First-principles data

| formula | space group | case | theory | remark | result | expt. |
|---|---|---|---|---|---|---|
| hexagonal WC | - | (21-30) surface | r2SCAN | - | surface energy 4.12 J/m² | WC (P-6m2): mean surface energy 2.8 J/m² |
| glaserite K3Na(SO4)2 | - | - | r2SCAN | - | volume 14.4 Å³ per atom | volume 14.59 Å³/atom (diffraction) |
| monoclinic Y4GaTe3 | P2/c | - | r2SCAN | - | calculated band gap 0.00 eV | - |
| orthorhombic GaTeI | Pnnm | (010) surface | r²SCAN+D4 | - | ionization energy 6.02 eV | - |
| tetragonal Pt2Ge | I4/mmm | - | r2SCAN | - | volume 16.6 Å³ per atom | - |
| orthorhombic Cu2SnTe3 | Imm2 | interstitial H atom | r²SCAN+rVV10 | - | binding energy of one added H atom -0.64 eV; volume that one added H atom takes up -3.2 Å³; change of the cell's net moment with one H atom added 0.00 μB | - |
| cubic Mg17Hg12 | I-43m | (321) surface | r2SCAN | perhaps lowered by a distortion | surface energy 0.65 J/m² | - |
| hexagonal Ru2TiGe | P6_3/mmc | - | HSE06 | - | magnetic moment 0.09 μB per atom | - |
| RaNi4O8 | R-3m | - | r²SCAN+U | - | shear modulus 43 GPa; Young's modulus 112 GPa | - |
| LuTa2C3 | C2/m | (131) surface | r2SCAN | - | surface energy 1.53 J/m² | - |
| NaSr3AlAs2Se2 | P2/m | - | r²SCAN+rVV10 | - | volume 27.3 Å³ per atom | - |
| rhombohedral Fe35Ga2Al7Si26 | R-3 | - | r2SCAN | - | formation energy -0.26 eV per atom | - |